First-principles data

SnGeSe2, sheet, +4% biaxial strain in its plane / revTPSS / calculated energy gap: 1.32 eV
InScGa6N8 [R-3m, No. 166] / SevenNet-0+D3(BJ) (machine-learned potential) / lowest zone-centre optic mode frequency (negative when imaginary): 42.24 cm^-1
ZrN [P63/mmc], +1% uniaxial strain along [0001] / TPSS / density of states within about 0.2 eV of the Fermi energy: 0.291 states/eV per atom
ordered In0.5Al0.5Sb [P-4m2, No. 115], under uniaxial strain of +0.8% in the [001] direction / DFT-PBEsol / hole eff. mass (directional harmonic avg.): 0.084 m0 / energy relative to the unstrained structure: 0.209 meV per atom / axial stress under uniaxial loading (tensile positive): 0.360 GPa
cooperite (platinum(II) sulfide), biaxially strained by -2% in the (001) plane / optB88-vdW / volume: 18.7 Å³ per atom [experiment: unstrained PtS (P42/mmc): volume 18.36 Å³/atom (diffraction)]
RuTiSr2O6 [I4/m, No. 87], (001)-plane biaxial strain: +2.4%, cell clamped out of plane / DFT (LDA) / density of states within about 0.2 eV of the Fermi energy: 0.365 states/eV per atom / spin polarization ratio near the Fermi energy: -35.31 % / largest local spin magnetic moment μ_spin: 1.209 μB
fluorite-type cobalt disilicide, shear strain of +4.5% between the [110] and [001] directions / DFT-PBE / density of states within about 0.2 eV of the Fermi energy: 0.358 states/eV per atom / mean Fermi velocity ⟨v_F⟩: 7.119 10⁵ m/s / energy relative to the unstrained structure: 7.474 meV per atom / shear stress: 3.973 GPa
Nb2W2Si3Ge [Pmm2, No. 25] / PET-OMAD-S (machine-learned potential) / compression modulus: 183 GPa
CoRu2MnGe2 [P3m1, No. 156] / DFT-PBEsol / density of states within about 0.2 eV of the Fermi energy: 0.474 states/eV per atom / spin polarization ratio near the Fermi energy: 73.01 % / largest local spin magnetic moment μ_spin: 3.013 μB
Ga3AlO6 [R3], +0.8% biaxial strain in the (0001) plane / DFT (r2SCAN) / volume: 9.4 Å³ per atom
Mo4SSe5Te2 [P3m1], P3m1 order with 12% unlike pairs / DFT (LDA) (remark: doubtful: the gap is so narrow that the bands may be inverted) / hole eff. mass (directional harmonic avg.): 0.975 m0
MoWS3Te [P3m1, No. 156], biaxially strained by -3% in the (0001) plane / PBE+D3(BJ) / energy relative to the unstrained structure: 29.78 meV per atom / mean in-plane stress (negative in compression): -8.737 GPa
AgCo [P3m1, No. 156], biaxially strained by -0.5% in the (0001) plane / DFT (LDA) / magnetic moment: 0.81 μB per atom
TaSi2 [I4/mmm] / DFT (r2SCAN) / density of states within about 0.2 eV of the Fermi energy: 0.258 states/eV per atom / mean Fermi velocity ⟨v_F⟩: 8.206 10⁵ m/s
ordered W0.5Mo0.5Se2 [P-6m2, No. 187], biaxially strained by +1.5% in the (0001) plane / PBE+D3(BJ) / volume: 20.2 Å³ per atom
GeSi2 [P3m1, No. 156] / LAK / volume: 21.4 Å³ per atom
SnIn2Ti12Si [P-6m2, No. 187] / DFT-PBEsol / volume: 16.8 Å³ per atom
PdCaF6 [R-3, No. 148] / GLLB-SC / calculated min. direct gap: 3.950 eV
Pb6SSe3Te2 [Pm, No. 6], under uniaxial strain of +3% in the [001] direction / GFN1-xTB (tight binding) / volume: 27.0 Å³ per atom
InB2N2Sb [P3m1, No. 156], P = 3 GPa / r2SCAN+D3(BJ) / density of states within about 0.2 eV of the Fermi energy: 0.122 states/eV per atom
C15 V2Ta [Fd-3m, No. 227], cell parameters taken from HfV2 / DFT (r2SCAN) / average nearest-neighbor distance ⟨d_NN⟩: 2.726 Å / average distance from the Ta site to its 16 nearest neighbors: 3.056 Å
wurtzite AlSb [P63mc] / DFT (LDA) / G_Hill: 31.45 GPa / VRH Young's modulus: 79.58 GPa / elastic modulus C11: 102.9 GPa / elastic modulus C12: 37.70 GPa / elastic modulus C13: 26.97 GPa [experiment: AlSb (F-43m): shear modulus 32.5 GPa (isotropic average); AlSb (zincblende, F-43m): Young's modulus 79.4 GPa (isotropic polycrystal average)]
Cr3TiO6 [R3, No. 146] / DFT (LDA) / magnetic moment: 0.20 μB per atom
Mo3Ta3N4 [P4mm, No. 99], +1% strain along [110], no Poisson relaxation / SevenNet-0 (machine-learned potential) (remark: without LO-TO splitting) / highest optical phonon frequency at Γ: 556 cm^-1